Calculated properties

We ran rev-vdW-DF2 on α-SSn ((100)-plane biaxial strain: -3%) and found that its distance from Sn to its farthest first-shell neighbor is 2.686 Å and its (100) out-of-plane strain is 1.800 %.
We ran PBE+U on EuCaGe in Pnma and found that its formation energy per atom is -0.61 eV per atom.
When AlAsO4 in I-4 (+1.6% biaxial strain in the (001) plane, other dimensions held) is calculated with GGA-PBEsol, the E(ε) − E(0) is 0.622 meV per atom and the mean biaxial stress (tension positive) is 0.694 GPa.
When monoclinic C6Hf5Nb in C2/m ((001)-plane biaxial strain: +1.2%) is calculated with r²SCAN, the volume per atom is 12.4 Å^3/atom.
When monoclinic Ge4NiPtRu2 in Pm is calculated with MACE-MPA-0+D3(BJ) (machine-learned potential), the VRH shear modulus G is 69.52 GPa and the Young's modulus E in the Hill approximation is 184.2 GPa.
We ran GGA-PBEsol on a sheet of SnSSe (remark: doubtful) and found that its electron affinity is 5.09 eV.
Measurements on Fe2P (P-62m) find an ordered moment of 1.7 μB (single crystal, for Fe, 77 K, polarized neutron diffraction at liquid-nitrogen temperature). We ran GGA-PBEsol on Fe2P in Pnma and found that its D(E) averaged from about 0.4 eV below to about 0.4 eV above EF is 0.972 states/eV per atom, its spin polarisation of the electronic states near the Fermi level is -3.59 % and its highest spin magnetic moment among all atomic sites is 1.388 Bohr magnetons.
When orthorhombic CoGe6Ni2 in Immm is calculated with GGA-PBEsol, the volume per atom is 14.9 Å^3/atom.
When orthorhombic InN3ScY in Imm2 is calculated with PET-OMat-S (machine-learned potential), the volume per atom is 13.1 Å^3/atom.
We ran GGA-PBE on hexagonal MoN2Nb in P-6m2 (uniaxial strain ε = -0.8% along [0001]) and found that its volume per atom is 10.4 Å^3/atom.
When monoclinic Mo3Nb in P2/m is calculated with DFT-LDA, the D(E) averaged from about 0.2 eV below to about 0.2 eV above EF is 0.501 states/eV per atom and the average Fermi velocity is 6.970 10⁵ m/s.
When trigonal AlCoSeTe in P3m1 is calculated with DFT-LDA, the density is 6.756 g/cc, the mean nearest-neighbour distance is 2.507 Å, the unit cell dimension a is 4.103 Å, the unit cell dimension c is 4.932 Å and the ⟨dNN⟩ (Al site, 7-fold coordination) is 2.662 Å.
When w-BN in P63mc is calculated with GGA-PBE, the electron effective mass is 0.41 m₀.
When monoclinic BiSbSeTe2 in Cm ((001)-plane biaxial strain: +3%) is calculated with PBE+D3(BJ), the volume per atom is 31.6 Å^3/atom.
We ran PET-MAD-S 1.6 (machine-learned potential) on orthorhombic ScSi2V in Pmc2_1 (+4.5% strain along [001], no Poisson relaxation) and found that its E(ε) − E(0) is 17.00 meV per atom and its uniaxial stress σ (positive in tension) is 7.944 GPa.
When WSe3 in P6/mmm is calculated with GGA-PBE, the density is 5.327 g/cc, the mean nearest-neighbour distance is 2.478 Å, the unit cell dimension a is 9.595 Å, the unit cell dimension c is 4.934 Å and the ⟨dNN⟩ (Se site, 2-fold coordination) is 2.481 Å.